DFT (PBEsol) predicts that ZnIn4N4S (R3m) (+2% biaxial strain in the (0001) plane) (remark: without LO-TO splitting) has a highest Γ-point phonon frequency of 570 cm⁻¹.
DFT-LDA gives Mg1 O2 Zn1 (P-4m2, No. 115) a calculated Eg of 2.04 eV. Experimentally, Mg1 O2 Zn1 (alloy, P63mc) has a band gap of 4.5 eV (film).
SOGGA gives PdPt2TeS4Se (P1) a density of states within about 0.4 eV of the Fermi energy of 0.310 states/eV per atom.
MS1 gives Nb1 Pd1 Si1 (Pnma, No. 62) (remark: doubtful: it includes the strain energy of another functional's geometry) a formation energy from the elements of -0.70 eV/atom.
hybrid DFT (HSE06) predicts that chalcopyrite AgGaSe2 (I-42d, No. 122) (+1.6% uniaxial strain along [110]) has a calculated Eg of 1.39 eV. Experiment gives unstrained AgGaSe2 (I-42d) a band gap of 1.83 eV.
SevenNet-0 (machine-learned potential) gives As1 Nb8 P7 (Cmm2, No. 35) (at 6 GPa) a lowest ω_opt(Γ) (< 0 if imaginary) of 70.35 cm⁻¹.
DFT (r2SCAN) predicts that Co1 Hf2 Ir1 La1 (Cmcm, No. 63) has a calculated density of 11.79 g/cm^3, an average nearest-neighbour interatomic distance of 2.685 Å, a cell parameter a of 6.320 Å, a b-axis lattice constant of 10.56 Å, a unit-cell parameter c of 6.309 Å and an average distance from the Hf site to its 4 nearest neighbors of 2.641 Å.
DFT (r2SCAN) predicts that Hf1 In1 Pt1 Rh1 (I-4m2, No. 119) has a calculated density of 14.42 g/cm^3, an average nearest-neighbour interatomic distance of 2.845 Å, a cell parameter a of 4.232 Å, a unit-cell parameter c of 7.606 Å and an average distance from the Hf site to its 12 nearest neighbors of 2.894 Å.
DFT (PBEsol) predicts that Co8 Cr1 Mo1 (P4/m, No. 83) (remark: doubtful) has a net spin moment of 0.69 μB/atom.
DFT-LDA predicts that Zr3Ag (Pm-3n) (on the lattice of Zr3Zn) has a calculated Eg of 0.00 eV.
optB86b-vdW gives Nb1 Ti3 Zn2 (P4/mmm, No. 123) (remark: doubtful: it includes the strain energy of another functional's geometry) a formation energy from the elements of -0.13 eV/atom.
OFR2 gives MoB (I41/amd) (+1.6% biaxial strain in the (100) plane) a density of states within about 0.2 eV of the Fermi energy of 0.348 states/eV per atom, an elastic strain energy of 9.830 meV per atom and a direction-averaged in-plane stress σip (positive for tension) of 9.548 GPa.
DFT (r2SCAN) predicts that Mg1 S6 Se2 Zn7 (P3m1, No. 156) has a reciprocal of the direction-averaged inverse hole effective mass of 0.457 m_e.
hybrid DFT (HSE06) predicts that Ge2 Si1 (P3m1, No. 156) (-1.5% biaxial strain in the (0001) plane) has a calculated minimum vertical band gap of 1.728 eV.
AM05 predicts that TiMo2AlN4 (P3m1) has a calculated Eg of 0.00 eV.
hybrid DFT (HSE06) predicts that Li1 Pb1 Rh1 Ti1 (F-43m, No. 216) (+1% uniaxial strain along [001]) has a calculated minimum vertical band gap of 1.966 eV.
DFT (r2SCAN) predicts that Al1 Ba2 Zn2 (C2/m, No. 12) has a volume per atom of 30.3 Å^3/atom.
SevenNet-l3i5 (machine-learned potential) predicts that tau-MnAl (-0.8% biaxial strain in the (110) plane) has an elastic strain energy of 0.950 meV per atom and a direction-averaged in-plane stress σip (positive for tension) of -1.457 GPa.
LAK gives P1 Sb3 Si4 Ta2 V2 (I4mm, No. 107) (remark: doubtful: it includes the strain energy of another functional's geometry) an energy of mixing ΔE_mix (reference states: TaVSi2Sb2 and TaVSi2P2, both in space group P4mm) of 76.05 meV per atom.
optB88-vdW predicts that Ag2 As2 Ca1 La1 (P-3m1, No. 164) has a formation energy from the elements of -0.81 eV/atom.
DFT (PBEsol) predicts that Ag1 In1 Pt1 Sc1 (F-43m, No. 216) has a formation energy from the elements of -0.67 eV/atom.
HISS predicts that Nb2 Ta1 W3 (Cmm2, No. 35) has a calculated Eg of 0.00 eV.
MS0 gives Na1 Rb1 S2 Zn1 (C2/c, No. 15) (remark: doubtful: it includes the strain energy of another functional's geometry) a formation energy from the elements of -1.12 eV/atom.
PET-OMat-S (machine-learned potential) gives Ti2Zn2Sn (Cmmm) an incompressibility of 102 GPa.
DSH gives C1 Cd1 N2 (R-3m, No. 166) a calculated Eg of 4.36 eV.
HSE12 gives Ga1 O2 Pd1 (R-3m, No. 166) a volume per atom of 11.2 Å^3/atom.
MACE-MPA-0 (machine-learned potential) gives InGa4AlSb6 (P3m1) (-1.5% uniaxial strain along [11-20]) an elastic strain energy of 1.410 meV per atom and a uniaxial stress (tension positive) of -0.979 GPa.
DFT (r2SCAN) gives Cd2 Pb4 Se5 Te1 (P-3m1, No. 164) (+0.75% biaxial strain in the (0001) plane) a lowest ω_opt(Γ) (< 0 if imaginary) of 25.16 cm⁻¹.
SevenNet-l3i5 (machine-learned potential) gives Si3 Sn1 (P3m1, No. 156) (remark: without LO-TO splitting) a highest Γ-point phonon frequency of 404 cm⁻¹.
vdW-DF-cx predicts that Hf3 N4 (R-3m, No. 166) has a calculated minimum vertical band gap of 1.556 eV. Experiment gives Hf3 N4 (I-43d) a band gap of 2.05 eV (soft X-ray absorption and emission spectroscopy).
DFT (r2SCAN) predicts that Mg2PN3 (Cmc21) has a cell parameter a of 9.723 Å, a b-axis lattice constant of 5.653 Å, a unit-cell parameter c of 4.707 Å, a calculated density of 3.122 g/cm^3, an average nearest-neighbour interatomic distance of 1.780 Å and a minimum first-shell distance around P of 1.618 Å. In the lab, Mg2PN3 (Cmc21) shows a = 9.759, b = 5.635, c = 4.743 Å (diffraction, on the paper's own axes).
DFT (PBEsol) gives Al2 As5 B1 Ga1 In1 (Cm, No. 8) an incompressibility of 74 GPa.